Rb2LiVO4 (Cmc21): calculated and measured properties

### Volume
| source | value | notes |
|---|---|---|
| r2SCAN+rVV10 | 16.46 Å³/atom | calculated |
| PBE+U | 17.86 Å³/atom | calculated |
| DFT (PBE) | 17.69 Å³/atom | calculated |
| r2SCAN meta-GGA | 16.85 Å³/atom | calculated |
| expt. | 17.05 Å³/atom | diffraction |

### Band gap
| source | value | notes |
|---|---|---|
| an optimally tuned hybrid with spin-orbit coupling | 6.91 eV | calculated |
| r2SCAN meta-GGA | 4.39 eV | calculated |
| DFT (PBE) | 3.91 eV | calculated |
| HSE06 hybrid DFT | 5.63 eV | calculated |
| r2SCAN+rVV10 | 4.39 eV | calculated |
| DD-r2SCANH with spin-orbit coupling | 7.76 eV | calculated |
| mBJ | 4.70 eV | calculated |
| GW (G₀W₀@r2SCAN) | 6.95 eV | calculated |
| expt. | 3.8 eV | optical gap, at an unstated temperature, by diffuse reflectance, on a polycrystalline sample |